First-principles data

## antifluorite magnesium stannide, at 1 GPa
MACE-MPA-0 (machine-learned potential) results
remark: without LO-TO splitting
highest zone-center phonon: 206 cm-1
measured: Mg2Sn (antifluorite, Fm-3m) at ambient pressure: highest zone-centre phonon 221 cm⁻¹ (ceramic, 300 K, Raman spectroscopy)

## CuI (copper(I) iodide) (space group Cmcm)
GGA-PBEsol results
remark: without LO-TO splitting
highest zone-center phonon: 149 cm-1
measured: CuI (F-43m): highest zone-centre phonon 126 cm⁻¹ (300 K, inelastic neutron scattering)

## 2H-silicon carbide, at 6 GPa
GGA-PBEsol results
remark: without LO-TO splitting
highest zone-center phonon: 851 cm-1
measured: SiC (3-layer polytype, F-43m) at ambient pressure: highest zone-centre phonon 795 cm⁻¹ (Raman)

## ordered Cd0.5Zn0.5S (space group P-4m2)
GGA-PBEsol results
remark: without LO-TO splitting
highest zone-center phonon: 307 cm-1